Simulation summary

crystal  space group  case  method  remark  result  expt.
TaRuCoAl  F-43m, cubic  -  GGA-PBEsol  -  DOS within ~0.4 eV of EF 0.596 states/eV per atom; spin polarization near EF 36.35 %; largest on-site spin moment 0.798 μ_B  -
Pt2AgIn  P4/mmm, tetragonal  -  GGA-PBEsol  -  volume per atom 16.4 Å³ per atom  -
MnSe  P6_3/mmc, hexagonal  -  HSEsol  not the ground state  net magnetic moment μ 2.46 μB/atom  -
Sc2Ir4SnGe  P4/mmm  1 + 1 superlattice  SevenNet-0 (machine-learned potential)  -  volume per atom 16.1 Å³ per atom  -
Ca2Pt2Zn  Immm, orthorhombic  -  GGA-PBEsol  -  enthalpy of formation -0.84 eV per atom  -
TiTcPdAl  F-43m, cubic  -  HSE  doubtful: it includes the strain energy of another functional's geometry  enthalpy of formation -0.85 eV per atom  -
fluorite-type CuAl2  -  -  BEEF-vdW  -  volume per atom 16.2 Å³ per atom  CuAl2 (I4/mcm): volume 14.96 Å³/atom (diffraction)
Hf2Rh3  I4/mmm, tetragonal  -  r²SCAN  -  volume per atom 16.5 Å³ per atom  -
MoS2  R-3m  -  rev-vdW-DF2  -  volume per atom 17.5 Å³ per atom  MoS2 (R3m): volume 17.61 Å³/atom (diffraction)
TiW2N  P4/nmm, tetragonal  -  GGA-PBEsol  -  volume per atom 12.7 Å³ per atom  -
SiSSe  C2/m  -  rev-vdW-DF2  -  enthalpy of formation -0.55 eV per atom  -
GeP  -  nanosheet  DFT-LDA  -  ionization potential (IP) 6.02 eV  -
Mn2CoRhZn4  P4/mmm, tetragonal  2 + 2 superlattice  HSEsol  -  computed band gap Eg 0.00 eV  -
MgAgHf2Zr2Pd2  P4mm, tetragonal  2 + 2 superlattice  PET-MAD-S 1.6 (machine-learned potential)  -  volume per atom 19.6 Å³ per atom  -
ordered Mo0.5W0.5Al5  P321, trigonal  2 + 2 superlattice  EAM (force field)  -  VRH shear modulus G 20.84 GPa; aggregate Young's modulus Y (VRH) 56.82 GPa; isotropic Poisson ratio (VRH) 0.363; vL (polycrystal) 4.655 km/s; S-wave velocity of the polycrystalline material 2.156 km/s; elastic Debye temperature θD 281.4 K  -
Li2MnBr2Cl2  Cmmm, orthorhombic  1 + 1 superlattice  HSE06+BSE  -  binding energy of the first direct exciton 1.155 eV; photon energy of the first optically allowed exciton resonance 4.868 eV; RI at 589 nm (incl. excitons) 1.876  -